[GFN1-xTB (tight binding)] ordered AlP0.5As0.5 (#160), +1.5% uniaxial strain along [11-20], other dimensions held (remark: without LO-TO splitting): ω_max(Γ) = 386 cm^-1
[LDA] La3FeAl2O9 (#123): net magnetization = 0.2 μB/atom
[PBE] alpha-CoSO4, no spin: atomic volume = 11 Å^3/atom; vs expt.: CoSO4 (Pnma): volume 11.45 Å³/atom (diffraction)
[SCAN] ordered GaP0.4As0.4Sb0.2 (#44): formation energy from the elements = -0.3 eV per atom
[vdW-DF] RhCu3 (#67), on the lattice of CoCu3: computed bandgap energy = 0.0 eV
[r2SCAN+rVV10] Pb3SO6 (Cmcm) (remark: doubtful): directional harmonic mean hole mass ⟨1/m_h*⟩⁻¹ = 4.034 mₑ
[AM05] TaGeSi (#153): computed bandgap energy = 0.0 eV; vs expt.: TaGeSi (phase not stated): band gap 0 eV (metallic, no gap)
[PBE] Y2CdO4 (#139), at 4 GPa: atomic volume = 14 Å^3/atom